Simulation summary

* tetragonal intermetallic Ce2MgNi2 [P4/mbm, no. 127]: r2SCAN cell volume per atom 20.4 Å3/atom
* hexagonal PdScO2 (palladium scandium oxide) [P6_3/mmc, no. 194]: r2SCAN+rVV10 cell volume per atom 12.9 Å3/atom
* Heusler ScPd2In: r2SCAN cell volume per atom 17.4 Å3/atom
* trigonal LuInGa2O6 (lutetium indium gallium oxide) [P31m, no. 157]: r2SCAN cell volume per atom 11.6 Å3/atom
* tetragonal intermetallic Mg3VPt4 [I4/mmm, no. 139]: r2SCAN cell volume per atom 15.4 Å3/atom
* cubic Hf3AuN (hafnium gold nitride) [Pm-3m, no. 221]: r2SCAN cell volume per atom 16.9 Å3/atom
* orthorhombic LuMgNi2B8 (lutetium magnesium nickel boride) [Amm2, no. 38]: r2SCAN cell volume per atom 8.9 Å3/atom
* orthorhombic cesium dibromoiodide (CsIBr2) [Cmcm, no. 63]: r2SCAN+rVV10 cell volume per atom 40.9 Å3/atom
* orthorhombic ZrSn2O6 (zirconium tin oxide) [Pnnm, no. 58]: r2SCAN cell volume per atom 12.4 Å3/atom
* cubic ThPo [Pm-3m, no. 221]: r2SCAN cell volume per atom 30.9 Å3/atom
* triclinic KBa2WO5(OH) [P1, no. 1]: r2SCAN cell volume per atom 15.5 Å3/atom
* monoclinic bismuth telluroiodide (BiTeI) [C2/m, no. 12]: r2SCAN+D4 cell volume per atom 38.0 Å3/atom
* rhombohedral NaSbN2 [R-3m, no. 166]: r2SCAN cell volume per atom 12.6 Å3/atom
* rhombohedral Tl2Pd5Se6 (thallium palladium selenide) [R-3m, no. 166]: PBEsol cell volume per atom 21.6 Å3/atom
* Na2LiTl2 [I4/mmm]: r2SCAN cell volume per atom 26.3 Å3/atom
* V3S4 [C2/m]: r2SCAN cell volume per atom 16.6 Å3/atom; vs observed: volume = 15.62 Å³/atom (diffraction)
* Cs2NaSbCl6 double perovskite [Fm-3m, no. 225]: HSE06+D3 cell volume per atom 30.3 Å3/atom
* cubic intermetallic Y2RhAl [Fm-3m, no. 225]: PBEsol cell volume per atom 21.2 Å3/atom
* tetragonal CaPbClF3 [P4/nmm, no. 129]: vdW-DF3-opt2 cell volume per atom 16.8 Å3/atom
* NiAs-type barium oxide: HSE06 cell volume per atom 20.4 Å3/atom
* Sr3OI3Br [P-1]: r2SCAN+rVV10 cell volume per atom 32.6 Å3/atom
* rhombohedral BaSbO3Se [R-3, no. 148]: r2SCAN cell volume per atom 22.1 Å3/atom
* tetragonal ThSnPo [P4/nmm, no. 129]: r2SCAN+rVV10 cell volume per atom 30.9 Å3/atom
* CsAu2F7 [Cc]: LDA cell volume per atom 16.8 Å3/atom